Computed values

Within PBE+U+D3(BJ), beta-copper pyrophosphate (#12) ((100)-plane biaxial strain: -1%) (remark: not the ground state) is found to have a calculated band gap of 1.70 eV.

hexagonal Ti3Co3GeSi2 (#189) (under 3 GPa) was studied in PBEsol, where its density of states within about 0.2 eV of the Fermi level equals 0.733 states/eV per atom.

Al2PAs (P3m1) (+2% biaxial strain in the (0001) plane) was studied in r2SCAN, where its volume equals 22.3 Å³ per atom.

tetragonal Fe3Pt2Co3 (#115) was studied in LAK, where its density of states within about 0.2 eV of the Fermi level equals 0.625 states/eV per atom, its spin polarisation near the Fermi level equals -63.78 % and its largest spin moment on one atom equals 3.202 μB.

Within rev-vdW-DF2, rhombohedral AlPbTe (#166) is found to have an energy of formation of -0.04 eV per atom.

soluble anhydrite (calcium sulfate) (#180) was studied in MACE-MPA-0 (machine-learned potential), where its energy of formation equals -2.38 eV per atom. When it is measured, the formation enthalpy is -340.4 kcal/mol (α, soluble).

Within MACE-MPA-0 (machine-learned potential), trigonal InGa4YN6 (#156) is found to have a volume of 13.5 Å³ per atom.

orthorhombic SnGePbSiO8 (#44) was studied in PBEsol, where its lowest optical phonon at the zone centre (negative if imaginary) equals 65.76 cm⁻¹.

1T-platinum ditelluride was studied in optB88-vdW, where its volume equals 27.0 Å³ per atom. In the lab, PtTe2 (P-3m1) shows a volume of 24.43 Å³/atom (diffraction).

cubic platinum silicide (#198) was studied in AM05, where its volume equals 14.5 Å³ per atom. In the lab, PtSi (Pnma) shows a volume of 14.95 Å³/atom (diffraction).

orthorhombic SrCaAsI (#25) ((001)-plane biaxial strain: +0.5%) was studied in r2SCAN, where its lattice constant a equals 4.910 Å, its lattice constant b equals 5.003 Å, its lattice constant c equals 7.288 Å, its density equals 3.056 g/cm³, its mean distance to the nearest neighbour equals 2.949 Å and its shortest distance from Ca to its first shell of neighbours equals 2.797 Å.

Within MACE-MPA-0 (machine-learned potential), orthorhombic WTiO4 (#65) (under uniaxial strain of +1% in the [001] direction, other dimensions fixed) (remark: doubtful: it relaxed to a cell whose proportions differ from the given one's by over 8%) is found to have an energy relative to the unstrained cell of 1.203 meV/atom and a uniaxial stress, positive in tension of 3.312 GPa.